DFT results

Compound	Symmetry	System	Functional	Remark	Result	experiment
Ca4TiN4	P-1	at 300 K	DFT (r2SCAN)	-	lattice thermal conductivity along the a axis 4.9 W/m·K; lattice thermal conductivity along the b axis 4.5 W/m·K; c-axis lattice thermal conductivity 4.3 W/m·K	-
xenotime-type lutetium arsenate	-	T = 300 K	DFT (r2SCAN)	-	κ_ph 11 W/m·K; monoisotopic lattice thermal conductivity 11 W/m·K; lattice thermal conductivity of a polycrystal with 100 nm grains 6.4 W/m·K; lattice thermal diffusivity (D_lat) 4.4 mm²/s; volumetric heat capacity at constant volume 2.42 MJ/(m³ K); heat-capacity-weighted anharmonic linewidth (% of frequency) 1.4	-
FePS	Pmn2_1, No. 31	T = 300 K	DFT (r2SCAN)	metallic, and in good metals electrons carry most of the heat; the lattice part leaves out scattering by electrons, so may be too high	κ_ph 44 W/m·K; monoisotopic lattice thermal conductivity 46 W/m·K; lattice thermal conductivity of a polycrystal with 100 nm grains 26 W/m·K; lattice thermal diffusivity (D_lat) 17 mm²/s; volumetric heat capacity at constant volume 2.54 MJ/(m³ K); heat-capacity-weighted anharmonic linewidth (% of frequency) 0.22	-
AgPdF6	P-1, No. 2	T = 300 K	DFT (r2SCAN)	-	κ_ph 2.3 W/m·K; monoisotopic lattice thermal conductivity 2.3 W/m·K; lattice thermal conductivity of a polycrystal with 100 nm grains 1.9 W/m·K; lattice thermal diffusivity (D_lat) 0.87 mm²/s; volumetric heat capacity at constant volume 2.60 MJ/(m³ K); heat-capacity-weighted anharmonic linewidth (% of frequency) 3.6	-
BaMg2V2O8	R-3, No. 148	T = 600 K	DFT (r2SCAN)	-	lattice thermal conductivity along the a axis 2.4 W/m·K; lattice thermal conductivity along the b axis 2.4 W/m·K; c-axis lattice thermal conductivity 1.2 W/m·K	-
Ba2Ag2ThSe5	C2/m, No. 12	T = 300 K	r2SCAN+rVV10	-	lattice thermal conductivity along the a axis 0.88 W/m·K; lattice thermal conductivity along the b axis 1.5 W/m·K; c-axis lattice thermal conductivity 0.65 W/m·K	-
Ca2MnGaS5	Cmc2_1, No. 36	T = 300 K	DFT (r2SCAN)	-	lattice thermal conductivity along the a axis 4.6 W/m·K; lattice thermal conductivity along the b axis 1.2 W/m·K; c-axis lattice thermal conductivity 1.5 W/m·K	-
LuWO4	P2/c, No. 13	T = 300 K	r2SCAN+U	-	lattice thermal conductivity along the a axis 7.5 W/m·K; lattice thermal conductivity along the b axis 4.5 W/m·K; c-axis lattice thermal conductivity 7.7 W/m·K	-
Na2SrV4O12	P4/nbm, No. 125	T = 300 K	DFT (r2SCAN)	-	lattice thermal conductivity along the a axis 1.7 W/m·K; lattice thermal conductivity along the b axis 1.7 W/m·K; c-axis lattice thermal conductivity 1.7 W/m·K	-
Ca2ZnO3	Cmc2_1, No. 36	T = 600 K	DFT (r2SCAN)	-	lattice thermal conductivity along the a axis 3.9 W/m·K; lattice thermal conductivity along the b axis 4.3 W/m·K; c-axis lattice thermal conductivity 8.2 W/m·K	-
FeAlO(PO4)	P21/c	at 300 K	r2SCAN+U	-	κ_ph 6.3 W/m·K; monoisotopic lattice thermal conductivity 6.3 W/m·K; lattice thermal conductivity of a polycrystal with 100 nm grains 3.9 W/m·K; lattice thermal diffusivity (D_lat) 3.0 mm²/s; volumetric heat capacity at constant volume 2.10 MJ/(m³ K); heat-capacity-weighted anharmonic linewidth (% of frequency) 1.6	-
Y5Mo2O12	Pmn2_1, No. 31	T = 600 K	r2SCAN+U	-	κ_ph 2.5 W/m·K; monoisotopic lattice thermal conductivity 2.5 W/m·K; lattice thermal conductivity of a polycrystal with 100 nm grains 2.0 W/m·K; lattice thermal diffusivity (D_lat) 0.84 mm²/s; volumetric heat capacity at constant volume 2.92 MJ/(m³ K); heat-capacity-weighted anharmonic linewidth (% of frequency) 5.7	-
Cu2MnSnTe3S	Cm, No. 8	T = 300 K	r2SCAN+rVV10	-	κ_ph 4.9 W/m·K; monoisotopic lattice thermal conductivity 4.9 W/m·K; lattice thermal conductivity of a polycrystal with 100 nm grains 2.5 W/m·K; lattice thermal diffusivity (D_lat) 3.2 mm²/s; volumetric heat capacity at constant volume 1.50 MJ/(m³ K); heat-capacity-weighted anharmonic linewidth (% of frequency) 1.9	-
CsHoZnSe3	Cmcm, No. 63	T = 300 K	r2SCAN+rVV10	-	κ_ph 1.6 W/m·K; monoisotopic lattice thermal conductivity 1.6 W/m·K; lattice thermal conductivity of a polycrystal with 100 nm grains 1.3 W/m·K; lattice thermal diffusivity (D_lat) 1.2 mm²/s; volumetric heat capacity at constant volume 1.37 MJ/(m³ K); heat-capacity-weighted anharmonic linewidth (% of frequency) 1.8	-
B1 lithium hydride	-	T = 300 K	DFT (r2SCAN)	-	κ_ph 23 W/m·K; monoisotopic lattice thermal conductivity 27 W/m·K; lattice thermal conductivity of a polycrystal with 100 nm grains 16 W/m·K; lattice thermal diffusivity (D_lat) 8.1 mm²/s; volumetric heat capacity at constant volume 2.77 MJ/(m³ K); heat-capacity-weighted anharmonic linewidth (% of frequency) 2.7	thermal conductivity 15 W/(m K) (300 K)
InSbSe4	P2/m, No. 10	T = 300 K	r2SCAN+rVV10	-	κ_ph 4.4 W/m·K; monoisotopic lattice thermal conductivity 4.4 W/m·K; lattice thermal conductivity of a polycrystal with 100 nm grains 3.1 W/m·K; lattice thermal diffusivity (D_lat) 2.9 mm²/s; volumetric heat capacity at constant volume 1.53 MJ/(m³ K); heat-capacity-weighted anharmonic linewidth (% of frequency) 2.0	-
CaCd2P2	P-3m1, No. 164	T = 300 K	DFT (r2SCAN)	-	κ_ph 3.5 W/m·K; monoisotopic lattice thermal conductivity 3.5 W/m·K; lattice thermal conductivity of a polycrystal with 100 nm grains 2.0 W/m·K; lattice thermal diffusivity (D_lat) 2.0 mm²/s; volumetric heat capacity at constant volume 1.73 MJ/(m³ K); heat-capacity-weighted anharmonic linewidth (% of frequency) 2.4	-
Rb2NaP	P6_3/mmc, No. 194	T = 300 K	r2SCAN+rVV10	-	κ_ph 1.0 W/m·K; monoisotopic lattice thermal conductivity 1.0 W/m·K; lattice thermal conductivity of a polycrystal with 100 nm grains 0.87 W/m·K; lattice thermal diffusivity (D_lat) 0.84 mm²/s; volumetric heat capacity at constant volume 1.22 MJ/(m³ K); heat-capacity-weighted anharmonic linewidth (% of frequency) 5.0	-
titanium(IV) iodate	P-1, No. 2	T = 300 K	r2SCAN+rVV10	-	κ_ph 1.7 W/m·K; monoisotopic lattice thermal conductivity 1.7 W/m·K; lattice thermal conductivity of a polycrystal with 100 nm grains 1.5 W/m·K; lattice thermal diffusivity (D_lat) 0.77 mm²/s; volumetric heat capacity at constant volume 2.18 MJ/(m³ K); heat-capacity-weighted anharmonic linewidth (% of frequency) 4.8	-
SrCa2WO6	R3	at 300 K	DFT (r2SCAN)	-	κ_ph 3.6 W/m·K; monoisotopic lattice thermal conductivity 3.6 W/m·K; lattice thermal conductivity of a polycrystal with 100 nm grains 2.5 W/m·K; lattice thermal diffusivity (D_lat) 1.6 mm²/s; volumetric heat capacity at constant volume 2.31 MJ/(m³ K); heat-capacity-weighted anharmonic linewidth (% of frequency) 3.0	-
Sr4FeRuO8	Cmmm	at 600 K	r2SCAN+U	-	lattice thermal conductivity along the a axis 2.2 W/m·K; lattice thermal conductivity along the b axis 1.9 W/m·K; c-axis lattice thermal conductivity 2.2 W/m·K	-
brownmillerite tetracalcium aluminoferrite	-	T = 300 K	r2SCAN+U	-	lattice thermal conductivity along the a axis 2.3 W/m·K; lattice thermal conductivity along the b axis 2.8 W/m·K; c-axis lattice thermal conductivity 3.3 W/m·K	-
RuSi2	Cmce, No. 64	T = 300 K	DFT (r2SCAN)	-	lattice thermal conductivity along the a axis 21 W/m·K; lattice thermal conductivity along the b axis 20 W/m·K; c-axis lattice thermal conductivity 19 W/m·K	-
CoTaTe2	P3m1, No. 156	T = 300 K	r2SCAN+rVV10	-	κ_ph 14 W/m·K; monoisotopic lattice thermal conductivity 15 W/m·K; lattice thermal conductivity of a polycrystal with 100 nm grains 7.3 W/m·K; lattice thermal diffusivity (D_lat) 8.7 mm²/s; volumetric heat capacity at constant volume 1.65 MJ/(m³ K); heat-capacity-weighted anharmonic linewidth (% of frequency) 0.73	-